At the r2SCAN level, Nb4 Sb2 V1 Zn1 (I4/mcm) shows a computed energy gap of 0.00 eV.
According to r2SCAN, Cd1 O2 Rb2 (Pbcn) has a bulk modulus K of 43 GPa.
According to HSE06, La1 N5 Si3 (P2$_1$2$_1$2$_1$) has a computed energy gap of 4.73 eV. Measurements on it find an optical gap of 4.5 eV (as the onset of absorption, at an unstated temperature, by diffuse reflectance).
At the r2SCAN level, B2 Cl1 La1 O4 (P$\bar{1}$) shows a total magnetic moment per atom of 0.00 Bohr magnetons per atom.